Computed values

We ran DFT (PBEsol) on YInN [P3m1, no. 156] (superlattice with a 2 + 2 repeat) and found that its atomic volume is 17.9 Å^3/atom. When Mn4Fe2AlGa [Pmmm, no. 47] (superlattice with a 1 + 1 repeat) is calculated with PET-OMat-S (machine-learned potential), the atomic volume is 12.3 Å^3/atom. We ran PET-OMat-S (machine-learned potential) on CoB [Pnma, no. 62] and found that its atomic volume is 7.8 Å^3/atom. Experiment gives CoB (Pnma) a volume of 7.86 Å³/atom (diffraction). We ran r²SCAN+SOC on Nb3S [Pm-3n] and found that its atomic volume is 16.1 Å^3/atom. We ran DFT (PBEsol) on Ba4Hg3Ga [Pmm2, no. 25] and found that its atomic volume is 35.2 Å^3/atom. We ran DFT (PBEsol) on Co2NiCuAl4 [Pmm2, no. 25] and found that its atomic volume is 11.7 Å^3/atom. When Cs2MoI3Br3 [P-3m1, no. 164] (superlattice with a 2 + 2 repeat) is calculated with r2SCAN meta-GGA, the atomic volume is 39.4 Å^3/atom. When AgAu [P4/nmm, no. 129] (superlattice with a 2 + 2 repeat) is calculated with DFT (PBEsol), the atomic volume is 16.9 Å^3/atom. We ran DFT (PBEsol) on Ba2La2Cu2Se3S3 [P-1] (2 + 2 superlattice) and found that its atomic volume is 26.7 Å^3/atom. When Sr2Ca2NiCo3 [Pm, no. 6] (superlattice with a 2 + 2 repeat) is calculated with DFT (PBEsol), the atomic volume is 22.9 Å^3/atom. When ScSb [P6_3/mmc, no. 194] is calculated with DFT (PBEsol), the atomic volume is 24.8 Å^3/atom. When ScSb (Fm-3m) is measured, the volume is 25.14 Å³/atom (diffraction). We ran PET-OMat-S (machine-learned potential) on Sc3B [R-3m, no. 166] and found that its atomic volume is 20.8 Å^3/atom. When RhPtAg [P2/c, no. 13] (superlattice with a 2 + 2 repeat) is calculated with MACE-MPA-0 (machine-learned potential), the atomic volume is 15.8 Å^3/atom. We ran r²SCAN+D3(BJ) on MgAgP [P4/nmm, no. 129] and found that its atomic volume is 17.3 Å^3/atom. When TiNbCu4Al2 [P4/mmm, no. 123] (superlattice with a 2 + 2 repeat) is calculated with DFT (PBEsol), the atomic volume is 13.5 Å^3/atom. We ran DFT (PBEsol) on Ti2ON [P-62m, no. 189] (superlattice with a 2 + 2 repeat) and found that its atomic volume is 10.2 Å^3/atom. We ran r²SCAN+SOC on Hf4AgHgN2 [P-3m1] (2 + 2 superlattice) and found that its atomic volume is 16.3 Å^3/atom. We ran r2SCAN meta-GGA on Y2Ag2SiGe [P-3m1] (2 + 2 superlattice) and found that its atomic volume is 21.0 Å^3/atom. When FePtCo2Pd8 [Pm, no. 6] is calculated with DFT (PBEsol), the atomic volume is 13.8 Å^3/atom. We ran MACE-MPA-0 (machine-learned potential) on Mn2FeCo [C2/m, no. 12] (superlattice with a 2 + 2 repeat) and found that its atomic volume is 10.6 Å^3/atom. We ran DFT (PBEsol) on HfZrTiRuN4 [P2/m, no. 10] (superlattice with a 1 + 1 repeat) and found that its atomic volume is 10.5 Å^3/atom. We ran DFT (PBEsol) on Ti4Ni3Pt3 [Amm2] (1 + 1 superlattice) and found that its atomic volume is 14.0 Å^3/atom. When Cu2Al3 [P-3m1, no. 164] is calculated with DFT (PBEsol), the atomic volume is 14.5 Å^3/atom. When Al2Te3 [I4_1md, no. 109] is calculated with HSE06 hybrid DFT, the atomic volume is 35.9 Å^3/atom. When AlGaTeSSe [Pc, no. 7] (superlattice with a 2 + 2 repeat) is calculated with HSE06 hybrid DFT, the atomic volume is 28.9 Å^3/atom. We ran r2SCAN meta-GGA on Na2Cu2BrClI2 [P3m1, no. 156] (superlattice with a 1 + 1 repeat) and found that its atomic volume is 29.8 Å^3/atom. When Ag2InGaO4 [P2/m, no. 10] (superlattice with a 1 + 1 repeat) is calculated with r2SCAN meta-GGA, the atomic volume is 13.4 Å^3/atom. We ran PET-OMAD-S (machine-learned potential) on Ti2As [I4/mmm, no. 139] and found that its atomic volume is 15.5 Å^3/atom. When HfZrRh2Pd2Ag2 [Pmmm, no. 47] (superlattice with a 2 + 2 repeat) is calculated with SOGGA, the atomic volume is 15.6 Å^3/atom. When C15 NbCr2 [Fd-3m] is calculated with revTPSS, the atomic volume is 13.5 Å^3/atom. Experimentally, NbCr2 (Fd-3m) has a volume of 14.13 Å³/atom (diffraction). We ran r2SCAN meta-GGA on Cr2Mn3Al [P4/mmm, no. 123] and found that its atomic volume is 11.2 Å^3/atom. When HfZrTiN [Cm, no. 8] (superlattice with a 2 + 2 repeat) is calculated with SevenNet-0 (machine-learned potential), the atomic volume is 16.7 Å^3/atom.